Calculations on orthorhombic copper germanate with revPBE+D3 yield a lattice parameter a of 8.319 Å, a lattice parameter b of 2.985 Å and a cell parameter along the c axis of 4.883 Å. Measurements on it find a = 8.47, b = 2.941, c = 4.81 Å (diffraction, on the paper's own axes).
With B3LYP, we obtain for rock-salt rubidium hydride a calculated lowest direct bandgap of 4.40 eV. As measured, it has a band gap of 4.91 eV (powder, optical transmission).
With BEEF-vdW, we obtain for copper iron sulfide (No. 122) an atomic volume of 18.6 Å3/atom. Experiment gives it a volume of 18.22 Å³/atom (diffraction).
Calculations on RuSe2 (Pa-3) with vdW-DF3-opt2 yield a lattice parameter a of 5.970 Å. In the lab, it shows a = 5.93 Å (C2 (pyrite type), diffraction).
With PBE0, we obtain for BaGa<sub>2</sub>Si<sub>2</sub>O<sub>8</sub> (No. 15) an atomic volume of 14.9 Å3/atom. In the lab, it shows a volume of 14.66 Å³/atom (diffraction).
With vdW-DF2, we obtain for tantalum (No. 229) a lattice parameter a of 3.377 Å. Experimentally, it has a = 3.3 Å (bcc, bulk).
Calculations on AlVTe<sub>2</sub>O<sub>8</sub> (No. 14) with PBE yield a lattice parameter a of 8.330 Å, a lattice parameter b of 4.891 Å, a cell parameter along the c axis of 17.826 Å and a unit-cell angle β of 112.34 deg. Experiment gives it a = 7.935 Å (298 K, X-ray diffraction, on the paper's own axes).
Calculations on yellow-phase CsSnI3 (Pnma) (on the r2SCAN+rVV10 structure) with HSE06 yield a calculated E<sub>gap</sub> of 2.67 eV.
Calculations on RbFeMo2O8 (P-3m1) with PBE+D3 (remark: D3 may have made this false) yield an atomic volume of 18.2 Å3/atom.
With r²SCAN+D3, we obtain for AlN (F-43m) a ΔE<sub>f</sub> of -1.65 eV atom⁻¹. In experiments on AlN (hexagonal, P63mc), the formation enthalpy is -318 kJ/mol (298.15 K).
With r²SCAN+D3, we obtain for neodymium vanadate (No. 141) (remark: without LO-TO splitting) a highest phonon wavenumber at q = 0 (without LO–TO splitting) of 905 cm⁻¹. When it is measured, the highest zone-centre phonon is 871.1 cm⁻¹ (Raman).
Calculations on α-iron tetraphosphide with r2SCAN yield a ΔE<sub>f</sub> of -0.34 eV atom⁻¹.